First-principles data

r2SCAN meta-GGA run on Mg2RhCuO6 [R3] finished: volume = 10 Å³ per atom
DFT-LDA run on CoPtBr6 [C2/m], spins alternating (010) planes finished: net moment = 0.0 μB per atom
r2SCAN meta-GGA run on Pt3AgIn2 [P4/mmm] (remark: doubtful: two programs disagree under PBEsol) finished: lattice constant c = 11.20 Å
MACE-MPA-0 (machine-learned potential) run on PuSe2 [P4/nmm] finished: volume = 23 Å³ per atom
HSE06 hybrid DFT run on PbTi3O7 [P2_1/m], -1.5% [010] uniaxial strain finished: calculated band gap = 3.2 eV
MACE-MPA-0 (machine-learned potential) run on TiAuIn2 [P4/mmm] finished: lowest optical phonon at the zone centre (negative if imaginary) = 46.88 cm⁻¹
TPSS run on Fe4CoRh [F-43m] finished: density of states within about 0.2 eV of the Fermi level = 1.391 states/eV per atom, spin polarisation near the Fermi level = -32.81 %, largest spin moment on one atom = 2.240 μB
PET-OMat-S (machine-learned potential) run on gupeiite (triiron silicide) finished: volume = 11 Å³ per atom [experiment: volume 11.34 Å³/atom (diffraction)]
DFT (PBEsol) run on ScSb3Se4Te2, ultrathin sheet finished: mean electron mass = 0.17 electron masses
SCAN run on Cs2PbF2I4 [I4/mmm] finished: calculated band gap = 0.7 eV
PET-OMat-S (machine-learned potential) run on Mn4NiAl5 [P4/mmm] finished: bulk modulus = 144 GPa
GAM run on Co2Cu4Al [C2/m], (001)-plane biaxial strain: -3%, cell clamped out of plane finished: net moment = 0.4 μB per atom
PET-MAD-S 1.6 (machine-learned potential) run on PtV2Te6 [C2/m] (remark: doubtful: it includes the strain energy of another functional's geometry) finished: energy of formation = -0.4 eV per atom
r²SCAN+D3(BJ) run on C4H8N2O2Se [P-1], +1.5% uniaxial strain along [010] finished: volume = 10 Å³ per atom
r²SCAN+rVV10 run on V2Mn4GeSi [P4/mmm], P4/mmm site ordering, fraction of unlike pairs = 67% (remark: doubtful: it includes the strain energy of another functional's geometry) finished: energy relative to the P4/mmm order with 100% unlike pairs = 72.78 meV/atom
DFT (PBEsol) run on ZrGaMg2 [I4/mmm] finished: energy of formation = -0.1 eV per atom
HSE06 hybrid DFT run on CrCo2Ir2ZnGa2 [P4mm] (remark: doubtful) finished: volume = 13 Å³ per atom
r2SCAN meta-GGA run on cadmium tin diphosphide chalcopyrite, (100)-plane biaxial strain: +2%, cell clamped out of plane finished: mean electron mass = 0.06 electron masses [experiment: unstrained CdSnP2 (I-42d): electron mass 0.035 m_e (density-of-states)]
r2SCAN meta-GGA run on PtSn4 [P3_121] finished: density = 9.169 g/cm³, mean distance to the nearest neighbour = 2.820 Å, lattice constant a = 6.917 Å, lattice constant c = 8.784 Å, mean distance from the Pt site to its 8 nearest neighbours = 2.834 Å
WC run on Ag6PNbS8 [P-4m2] finished: calculated band gap = 1.5 eV
MACE-MPA-0 (machine-learned potential) run on NiSn [C2/m] finished: shear modulus (Hill average) = 52.00 GPa, Young's modulus (Hill average) = 135.2 GPa, Poisson's ratio (Hill average) = 0.300, longitudinal speed of sound in a polycrystal = 4.571 km/s, transverse speed of sound in a polycrystal = 2.443 km/s, elastic Debye temperature = 316.5 K
r2SCAN meta-GGA run on W2Pd2AgAu [Imma], at 4 GPa finished: density of states within about 0.4 eV of the Fermi level = 0.422 states/eV per atom
r²SCAN+D3(BJ) run on Nb2CSe2 [R-3m], -1% biaxial strain in the (0001) plane finished: lattice constant a = 3.287 Å, lattice constant c = 27.30 Å, density = 6.937 g/cm³, mean distance to the nearest neighbour = 2.382 Å, shortest distance from Se to its first shell of neighbours = 2.611 Å, longest distance from Se to its first shell of neighbours = 2.611 Å
r2SCAN meta-GGA run on Ti3Mn2Pd [P4/mmm] finished: density of states within about 0.2 eV of the Fermi level = 0.317 states/eV per atom